Computed values

Formula	Space group	Case	Theory	Remark	Result	experiment
ruthenium(III) bromide (RuBr3)	#12	-	hybrid DFT (HSE06)	-	largest local spin magnetic moment μ_spin 0.853 Bohr magnetons	RuBr3 (BiI3-type honeycomb, R-3): ordered moment = 0.74 μB (for Ru, 3 K, neutron powder diffraction)
Cu2SnGeO6	Pmm2	-	r2SCAN+D3(BJ)	not the ground state	largest local spin magnetic moment μ_spin 0.703 Bohr magnetons	-
Cs2MoOBr5	#107	+3% biaxial strain parallel to (001), zero out-of-plane strain	AM05	-	largest local spin magnetic moment μ_spin 0.837 Bohr magnetons; total energy per atom referenced to zero strain 3.412 meV atom⁻¹; average of the two in-plane principal stresses (tension taken as positive) 0.482 GPa	-
wolframite-type nickel tungstate	-	biaxial ε∥ = -1%, (001) plane	r2SCAN+rVV10	not the ground state	largest local spin magnetic moment μ_spin 1.664 Bohr magnetons; total energy per atom referenced to zero strain 2.073 meV atom⁻¹; average of the two in-plane principal stresses (tension taken as positive) -3.201 GPa	NiWO4 (P2/c): ordered moment = 2.25 μB (for Ni, by neutron diffraction, on a single crystal)
VClBr3	#31	under an applied pressure of 2 GPa	sX-LDA	-	largest local spin magnetic moment μ_spin 1.353 Bohr magnetons	-
HfVSi2O7	C2	at 3 GPa	DFT (r2SCAN)	-	largest local spin magnetic moment μ_spin 2.386 Bohr magnetons	-
ZrVSe3Te	P3m1	-	HSE12	-	largest local spin magnetic moment μ_spin 1.859 Bohr magnetons	-
Sr2Na2NiO2Se2	#139	-	DFT-PBEsol	doubtful	largest local spin magnetic moment μ_spin 0.742 Bohr magnetons	-
Cu2FeI4	#121	-	HSE03	-	largest local spin magnetic moment μ_spin 3.639 Bohr magnetons	-
NiFeS2	P-4m2	-	hybrid DFT (HSE06)	-	largest local spin magnetic moment μ_spin 3.465 Bohr magnetons	-
CoFCl	#11	-	DFT (r2SCAN)	-	largest local spin magnetic moment μ_spin 2.632 Bohr magnetons	-
manganese telluride (MnTe)	#36	+2.4% [100] uniaxial strain, lateral dimensions fixed	PBEsol+SOC	-	largest local spin magnetic moment μ_spin 4.061 Bohr magnetons; maximum absolute m_orb over all atomic sites 0.035 Bohr magnetons	unstrained MnTe (NiAs type, P63/mmc): ordered moment = 5 μB (for Mn)
ScVSi	#129	-	PBEsol+SOC	doubtful: the run may have ended in a false, metastable or unconverged electronic or spin state	largest local spin magnetic moment μ_spin 0.000 Bohr magnetons	-
RbOsF6	#148	-	AM05	-	largest local spin magnetic moment μ_spin 2.164 Bohr magnetons	-
NbVF6	I4/mmm	+1.5% biaxial strain in the (001) plane	v2-sregTM	-	largest local spin magnetic moment μ_spin 2.384 Bohr magnetons	-
Ni2NbPO7	#8	-	hybrid DFT (HSE06)	not the ground state	largest local spin magnetic moment μ_spin 1.765 Bohr magnetons	-
Li2OsCl6	#148	-	r2SCAN+D3(BJ)	-	largest local spin magnetic moment μ_spin 1.313 Bohr magnetons	-
PbRuTeO6	P312	+2% biaxial strain in the (0001) plane, other dimensions held	LAK	-	largest local spin magnetic moment μ_spin 1.506 Bohr magnetons	-
Li2VI3F	Immm	-	DFT (r2SCAN)	-	largest local spin magnetic moment μ_spin 2.343 Bohr magnetons	-
nickel metasilicate (NiSiO3)	#148	-	PBEsol+U+SOC	-	largest local spin magnetic moment μ_spin 1.754 Bohr magnetons; maximum absolute m_orb over all atomic sites 0.172 Bohr magnetons	-
Sr2RuInO6	#225	-	DFT (r2SCAN)	not the ground state	largest local spin magnetic moment μ_spin 1.777 Bohr magnetons	-
Ni2VPO7	#8	-	hybrid DFT (HSE06)	-	largest local spin magnetic moment μ_spin 1.762 Bohr magnetons	-
ZrVBr6	#162	under an applied pressure of 4.5 GPa	r2SCAN+D3(BJ)-ATM	-	largest local spin magnetic moment μ_spin 2.443 Bohr magnetons	-
RbCrTeS	#8	-	SCAN	-	largest local spin magnetic moment μ_spin 3.175 Bohr magnetons	-